First-principles data

Crystal	Symmetry	System	Theory	Remark	Atomic volume [Å³/atom]	lab value
CaIrO3-type MgSiO3	-	-	rigid-ion Morse (force field)	-	8.7	MgSiO3 (Pbca): volume = 10.43 Å³/atom (diffraction)
trigonal CaSr2O3	P-3m1	+0.5% biaxial strain in the (0001) plane	r2SCAN	-	16.2	-
orthorhombic Zn3AgRh2	Cmmm	-	BEEF-vdW	-	14.7	-
In4BSb5	Imm2	-	PET-OMAD-S (machine-learned potential)	-	30.5	-
α-WO3	P4/nmm	-3.6% biaxial strain in the (100) plane	HSE06	doubtful: the cell's symmetry or starting geometry may have kept it from a lower structure	13.5	unstrained WO3 (P4/nmm): volume = 13.83 Å³/atom (diffraction)
orthorhombic Zr4CN	Cmmm	+2% biaxial strain in the (010) plane	TPSS	-	17.1	-
Sc3InN4	Pmmm	-1.2% biaxial strain in the (010) plane	SCAN+rVV10	-	11.5	-
orthorhombic ordered Ti0.25Hf0.75B	Pmm2	-	r²SCAN+SOC	-	12.3	-
hexagonal AlP2	P6/mmm	-	r²SCAN+D3(BJ)	-	15.0	-
zinc-blende BP	F-43m	-3% biaxial strain in the (110) plane	GFN1-xTB (tight binding)	-	11.4	unstrained BP (F-43m): volume = 11.77 Å³/atom (diffraction)
monoclinic Cd3PCl3	Pm	-	BEEF-vdW	-	31.3	Cd3PCl3 (P-3m1): volume = 25.71 Å³/atom (diffraction)
trigonal RuOsCaO6	P312	-	r2SCAN	doubtful	12.8	-
CuNCO	Cmcm	-	HSE06+D3(BJ)	-	12.9	-
orthorhombic Ba6SiGeO2	Imm2	at 2 GPa	SevenNet-l3i5 (machine-learned potential)	-	30.5	-
rhombohedral Al5In2Sb4As3	R3m	-	HSE06	-	28.1	-
orthorhombic AuMgRbTe2	Cmme	-	WC	-	32.9	-